First-principles data

Crystal	Space group	Theory	Remark	Result	measured
SrBi2Nb2O9	Cmc21	SCAN	-	cell length a 24.898 Å; lattice constant b 5.551 Å; unit-cell parameter c 5.568 Å	a = 25, b = 5.506, c = 5.506 Å (diffraction, on the paper's own axes)
pyrite-type SiP2	-	PBE+D3	-	cell length a 5.668 Å	a = 5.691 Å (diffraction)
β-FeNaO2	-	r2SCAN+U	-	cell length a 5.693 Å; lattice constant b 7.106 Å; unit-cell parameter c 5.373 Å	a = 5.672, b = 7.136, c = 5.377 Å (diffraction, on the paper's own axes)
Fe7C3	Pnma	AM05	-	cell length a 4.435 Å; lattice constant b 6.741 Å; unit-cell parameter c 11.549 Å	a = 4.537, b = 6.892, c = 11.913 Å (diffraction, on the paper's own axes)
Ba3Sr2Ti5O15	C2/m	PBE0	-	cell length a 16.723 Å; lattice constant b 5.579 Å; unit-cell parameter c 6.833 Å; β 105.80 °	-
cubic perovskite CaCsCl3	-	r2SCAN0	-	cell length a 5.407 Å	a = 5.396 Å (perovskite)
B6O	R-3m	BEEF-vdW	-	cell length a 5.397 Å; unit-cell parameter c 12.318 Å	a = 5.374, c = 12.331 Å (diffraction)
cubic SnBaO3	Pm-3m	MS2	-	cell length a 4.146 Å	a = 4.117 Å (cubic)
zinc-blende GaN	F-43m	revPBE+D3	-	cell length a 4.512 Å	a = 4.49 Å (zincblende)
α-Zn3P2	P42/nmc	r2SCAN0	-	cell length a 8.046 Å; unit-cell parameter c 11.346 Å	a = 8.1, c = 11.45 Å (tetragonal)
sulvanite-type NbCu3Se4	-	PBE	-	cell length a 5.723 Å	a = 5.654 Å (powder)
Na2O2	P-62m	r2SCANh	-	cell length a 6.134 Å; unit-cell parameter c 4.425 Å	a = 6.22, c = 4.47 Å
stibnite Sb2S3	-	RPBE	it relaxed far from the starting structure	cell length a 15.189 Å; lattice constant b 3.894 Å; unit-cell parameter c 11.482 Å	a = 11.314, b = 3.837, c = 11.234 Å (293 K, diffraction, on the paper's own axes)
CsInCl3	I4/m	r2SCAN+rVV10	-	cell length a 16.860 Å; unit-cell parameter c 10.983 Å	-
HfAu	P4/nmm	PBE	-	cell length a 3.510 Å; unit-cell parameter c 6.367 Å	a = 3.46 Å (TiCu type (B11))
Ti2GeC MAX phase	P6_3/mmc	vdW-DF-cx	-	cell length a 3.063 Å; unit-cell parameter c 12.873 Å	a = 3.078 Å (powder)
MgS	F-43m	HSEsol	-	cell length a 5.634 Å	a = 5.62 Å (zincblende)
B1 LiCl	-	revPBE+D3	-	cell length a 5.007 Å	a = 5.14 Å (cubic, 298 K, asymmetric X-ray film method)
cubic Tl2O3	-	revTPSS	-	cell length a 10.660 Å	a = 10.59 Å (D5_3 (bixbyite type), diffraction)
Cs2CdGe3S8	P212121	BLYP	it relaxed far from the starting structure	cell length a 7.751 Å; lattice constant b 14.426 Å; unit-cell parameter c 17.838 Å	a = 7.419, b = 12.51, c = 17.084 Å (293 K, diffraction, on the paper's own axes)
ZnLa2BaO5	I4/mcm	revPBE	-	cell length a 6.992 Å; unit-cell parameter c 11.794 Å	a = 6.91, c = 11.598 Å (diffraction)
WCaO4	I4_1/a	B3LYP	-	cell length a 5.308 Å; unit-cell parameter c 11.543 Å	a = 5.242, c = 11.372 Å (scheelite, 298 K, X-ray diffraction)
IrCaO3	Cmcm	PBE0	-	cell length a 3.161 Å; lattice constant b 9.848 Å; unit-cell parameter c 7.232 Å	a = 3.135, b = 9.877, c = 7.296 Å (100 K, diffraction, on the paper's own axes)
tetragonal TlSe	-	rev-vdW-DF2	-	cell length a 8.056 Å; unit-cell parameter c 7.077 Å	a = 8.03, c = 7.01 Å (tetragonal)